Computed values

CrFeInO₄ (R3m) was studied in DFT-PBE, where its spin polarisation near the Fermi level equals -54.63 % and its largest atomic spin magnetic moment equals 3.712 Bohr magnetons.
Within DFT-r2SCAN, hcp Re (P63/mmc) (+1.5% biaxial strain in the (0001) plane) is found to have a mean atomic volume of 15.0 Å3/atom. When unstrained Re (P63/mmc) is measured, the volume is 14.71 Å³/atom (diffraction).
NbO₆Pb₂Y (Fm-3m) was studied in DFT-PBEsol (remark: doubtful), where its lowest zone-center optical phonon frequency (negative if imaginary) equals -196.7 1/cm.
Within DFT-PBEsol, a free-standing 2D crystal of MoSSe (-0.75% uniaxial strain in its plane, at right angles to a shortest lattice vector) is found to have a calculated Eg^dir of 1.722 eV.
SrFBr (P63/mmc) was studied in revPBE, where its mean atomic volume equals 24.8 Å3/atom.
Within vdW-DF, Mo₃S₈Ta (Imm2) (remark: doubtful) is found to have a near-Fermi-level density of states (DOS, window half-width ≈ 0.4 eV) of 0.241 states/eV per atom.
Within DFT-r2SCAN, O₆SrV₂Y (Pmn2₁) is found to have a calculated band gap on the k-point mesh, which may exceed the true gap (0 if below 0.1 eV) of 0.00 eV.
GeTi (P6₃mc) (on the lattice of SnGe) was studied in DFT-PBE, where its elastic stiffness c11 equals 40.45 GPa, its elastic stiffness c12 equals 22.87 GPa, its elastic stiffness c13 equals 22.78 GPa, its elastic stiffness c33 equals 16.57 GPa and its elastic stiffness c44 equals 11.08 GPa.
C₃Hf₂NTi₂ (R-3m) was studied in PET-OMAD-S (machine-learned potential), where its mean atomic volume equals 10.9 Å3/atom.
Within LAK, HfTi2NbN4 (P2/m) (at 16 GPa) is found to have a near-Fermi-level density of states (DOS, window half-width ≈ 0.2 eV) of 0.375 states/eV per atom.
Within GFN1-xTB (tight binding), Al₂As₃Ga (I-4m2) (+2% biaxial strain in the (110) plane) is found to have a strain energy Es of 4.235 meV atom⁻¹ and a ⟨σ∥⟩ (tension positive) of 1.458 GPa.
Ag₅CuSn₂ (Pm) was studied in DFT-PBE, where its shortest center-to-vertex distance in the Ag coordination polyhedron equals 2.864 Å and its longest center-to-vertex distance in the Ag coordination polyhedron equals 3.081 Å.